SmAu₂Ge₂ [I4/mmm, tetragonal] by DFT-r2SCAN => near-Fermi-level density of states (DOS, window half-width ≈ 0.2 eV) 1.099 states/eV per atom, spin polarization near the Fermi level 73.30 %, max. atomic spin moment m_s 5.367 μB
Nb₅Mo₃ [P4/mmm, tetragonal], 20 GPa by DFT-PBEsol => mean atomic volume 15.3 Å^3/atom
ScFe₅ [P6/mmm, hexagonal] by MACE-MPA-0 (machine-learned potential) (remark: without LO-TO splitting) => highest-frequency Γ mode without LO–TO splitting 264 1/cm
GaIn₃N₂Sb₂ [Pm, monoclinic] by OFR2 => reflectance at 589 nm 58.08 %, n at 589 nm 2.322, imaginary refractive index (589 nm) 3.334, n at 193 nm 1.079, imaginary refractive index (193 nm) 1.884
CdZn₄SeTe₄ [Cm, monoclinic], shear strain of +3.6% between the [0001] and [11̄00] directions by DFT-PBEsol (remark: doubtful: it relaxed to a cell whose proportions differ from the given one's by over 8%) => CBM effective mass 0.08 m_0
MgHfNbAg [P4mm, tetragonal] by DFT-PBEsol => near-Fermi-level density of states (DOS, window half-width ≈ 0.2 eV) 0.719 states/eV per atom, average Fermi velocity 3.693 10⁵ m/s
Ba₂MgSeO₆ [Fm3̄m, cubic] by DFT-PBEsol => calculated minimum direct band gap 0.824 eV
NiTiO₃ [R3, rhombohedral] by SevenNet-0 (machine-learned potential) (remark: without LO-TO splitting) => highest-frequency Γ mode without LO–TO splitting 654 1/cm; vs lab value: NiTiO3 (R-3): highest zone-centre phonon = 705 cm⁻¹ (powder, Raman spectroscopy)